Crystal & Symmetry & Case & Method & Remark & Result & experimental value \\
\hline
CuAu-ordered AgInSe2 & P-4m2 & - & DFT-PBEsol & - & V/N 27.3 A^3/atom & AgInSe2 (I-42d): volume 27.27 Å³/atom (diffraction) \\
InFeCoZr2 & Cmmm, No. 65 & - & PET-OMat-S (machine-learned potential) & - & VRH shear modulus G 53.40 GPa; isotropic Young's modulus in the Voigt–Reuss–Hill (VRH) scheme 140.2 GPa; maximum zone-centre vibrational frequency of the computational cell 280.8 cm^-1 & - \\
rock-salt aluminum nitride & - & In substitutional on Al, 1/16 substitution & DFT (LDA) & - & theoretical largest gap near EF 3.989 eV; theoretical energy gap between occupied and unoccupied states 3.989 eV & undoped AlN (wurtzite, P63mc): band gap 6.2 eV (298 K) \\
AlGa2AsNP & C222_1, No. 20 & - & DFT-PBE & - & V/N 17.7 A^3/atom & - \\
lanthanum hexaboride(110) surface & Pm-3m, No. 221 & thickness t = 14.7 Å & DFT-PBE & - & mean nearest-neighbour (NN) spacing 1.865 angstrom; film thickness (nucleus to nucleus) 13.48 angstrom; shortest interatomic distance 1.659 angstrom & - \\
Tl2Pt & I4/mcm, No. 140 & neutral Tl on the Pt site, Tl-rich case, periodic cell with 24 atoms & r²SCAN+SOC & doubtful: it includes the strain energy of another functional's geometry & formation energy E_f 1.02 eV & - \\
NiPtCoFe & Pmm2, No. 25 & - & EAM (force field) & - & VRH shear modulus G 51.23 GPa; isotropic Young's modulus in the Voigt–Reuss–Hill (VRH) scheme 140.5 GPa; VRH Poisson's ratio 0.371; isotropic aggregate VP 4.370 km/s; isotropic aggregate VS 1.977 km/s; Debye temperature derived from elastic moduli 292.6 K & - \\
orthorhombic magnesium silicon nitride & - & neutral vacant Si site, 32-atom supercell, referenced to the pure elements & DFT-r2SCAN & doubtful: it includes the strain energy of another functional's geometry & formation energy E_f 11.53 eV & - \\
BiSb5Se2Te7 & Cm, No. 8 & atomically thin sheet, 1-layer-thick film & r²SCAN+rVV10 & doubtful: it includes the strain energy of another functional's geometry & formation energy per atom -0.12 eV per atom & - \\
Sc2PtLi & Fm-3m & (110) surface, 4.7 Å film & DFT-PBE & - & WF 3.43 eV & - \\
monoclinic AlGaO3(001) surface & C2/m, No. 12 & thickness t = 11.0 Å & DFT-PBE & - & electron affinity (EA) 5.11 eV & - \\
Y4SeSTe4 & Imm2, No. 44 & neutral Se on the Te site (5-fold site), 30-atom supercell, referenced to the pure elements & DFT (LDA) & doubtful: it relaxed to a cell whose proportions differ from the given one's by over 8% & formation energy E_f -0.52 eV & - \\
zirconium nitride & P6_3/mmc, No. 194 & - & DFT-PBE & - & electronic density of states near the Fermi level (within about 0.2 eV) 0.372 states/eV per atom & - \\
Tl3AsSe3 & R3m & - & GW (G0W0@PBE) & - & theoretical band gap 1.38 eV & band gap 1.3 eV \\
Zn2SSe(11-20) surface & P3m1, No. 156 & thickness t = 7.9 Å & DFT (LDA) & - & E_vac − E_VBM 6.25 eV & - \\
NbTa2TiC4 & Cmmm, No. 65 & - & DFT-PBE & - & electronic density of states near the Fermi level (within about 0.4 eV) 0.325 states/eV per atom & - \\